{"formula": "Zr₂CSe", "sg": "#166", "case": "(112̄0) slab, 3.5 Å thick", "xc": "PBEsol", "work function [eV]": 3.36}
{"formula": "hexagonal FeTe", "sg": "P63/mmc", "case": "(11-20) surface, 6.0 Å film", "xc": "r2SCAN", "remark": "doubtful", "work function [eV]": 4.58, "measured": "FeTe (P4/nmm): work function = 4.43 eV (film, 10 layers, (001) face, UPS)"}
{"formula": "IrPtSi₂", "sg": "#11", "case": "(001) slab, 18.3 Å thick", "xc": "PBE", "work function [eV]": 4.71}
{"formula": "RuNi", "sg": "#123", "case": "(110) slab, 5.4 Å thick", "xc": "r2SCAN", "work function [eV]": 4.79}
{"formula": "TaMnSi₄", "sg": "#12", "case": "(100) slab, 15.6 Å thick", "xc": "PBEsol", "work function [eV]": 4.80}
{"formula": "SbTaSe₄", "sg": "#8", "case": "two-dimensional crystal, 3-layer stack", "xc": "LDA", "work function [eV]": 5.63}
{"formula": "delafossite silver chromium dioxide", "case": "(101̄0) slab, 5.2 Å thick", "xc": "optB88-vdW", "remark": "not the ground state", "work function [eV]": 4.71}
{"formula": "Pd₂In₃", "sg": "#164", "case": "(101̄0) slab, 8.0 Å thick", "xc": "PBE", "work function [eV]": 4.25}
{"formula": "ZrPtSi₂", "sg": "#26", "case": "(010) slab, 20.8 Å thick", "xc": "PBEsol", "work function [eV]": 3.10}
{"formula": "BC₁₇", "case": "two-dimensional crystal", "xc": "PBE", "work function [eV]": 5.38}
{"formula": "WTeSe", "sg": "#6", "case": "two-dimensional crystal, 3-layer stack", "xc": "PBE+D3(BJ)", "remark": "doubtful", "work function [eV]": 4.59}
{"formula": "AsPTe₃", "case": "neutral Te vacancy (VTe) (next to 3 P) in a sheet, supercell size: 30 atoms", "xc": "PBE", "remark": "doubtful: the k-mesh, or the interpolation on it, may be too coarse", "work function [eV]": 3.95}